Calculated properties

We ran optPBE-vdW on ordered Sr0.5Ca0.5Rh2Sn2 in Cmmm and found that its atomic volume is 22.8 A^3/atom. We ran DFT (PBEsol) on BiAuKCs in Ama2 and found that its lowest optical phonon frequency at Γ (imaginary shown as negative) is 24.57 cm-1. When HgAu2SiS3Te in Cm is calculated with rev-vdW-DF2 (remark: doubtful: it relaxed to a cell whose proportions differ from the given one's by over 8%), the atomic volume is 24.6 A^3/atom. We ran DFT (r2SCAN) on Sr2TiRuO6 in I4/m and found that its unit cell dimension a is 5.528 angstrom, its c is 7.850 angstrom, its volumetric mass density is 5.817 g/cm3, its average nearest-neighbour interatomic distance is 2.095 angstrom, its shortest Ti nearest-neighbour distance is 1.949 angstrom and its distance from titanium to the furthest atom in its first coordination sphere is 1.951 angstrom. When C2H3AgClN in P2_1/m (at 1.5 GPa) is calculated with r2SCAN+D3(BJ), the distance from chlorine to the furthest atom in its first coordination sphere is 2.589 angstrom and the relative volume change is -7.847 %. We ran WC on Y2SeH4 in R-3m and found that its hole eff. mass (directional harmonic avg.) is 0.108 mₑ. When Zr8HfTiGa2 in I4/mmm is calculated with PET-OMAD-S (machine-learned potential), the GH is 27.24 GPa, the VRH Young's modulus is 74.25 GPa, the max. Γ phonon freq. (computed cell) is 237.9 cm-1, the ΔH_mix relative to Zr4TiGa (P4/mmm) and Zr4HfGa (P4/mmm) is 2.265 meV/atom and the Voigt-Reuss-Hill Poisson ratio ν_VRH is 0.363. We ran DFT (r2SCAN) on VNb3 in Cmcm and found that its N(E) within ~0.2 eV of EF is 1.412 states/eV per atom. When ZrSc2N3 in Immm is calculated with rMS-RPBEl, the N(E) within ~0.2 eV of EF is 0.186 states/eV per atom. Experiment gives GaCsTe2 (C2/c) a volume of 38.40 Å³/atom (diffraction). We ran PET-OMAD-S (machine-learned potential) on GaCsTe2 in C2 and found that its atomic volume is 44.9 A^3/atom. In experiments on Cr3Si (Pm-3n), the formation enthalpy is -0.325 eV/atom (298 K). When trichromium silicide (Cr3Si) in Fm-3m is calculated with DFT (PBEsol), the ΔHf is -0.19 eV per atom. We ran SevenNet-l3i5 (machine-learned potential) on Sn2CdPb3S6 in C2/m and found that its ΔHf is -0.49 eV per atom. We ran HISS on Sc2SnSe2S2 in Cm and found that its calculated bandgap energy is 1.12 eV. When NbTaHf in Imma is calculated with MS1, the atomic volume is 19.4 A^3/atom. When Ga2Te3 in R-3m is calculated with r2SCAN+rVV10, the atomic volume is 26.6 A^3/atom. When AgCuPS4 in I-4 (-4.5% biaxial strain in the (001) plane, other dimensions held) is calculated with PET-OMAD-S (machine-learned potential), the lowest optical phonon frequency at Γ (imaginary shown as negative) is 59.08 cm-1.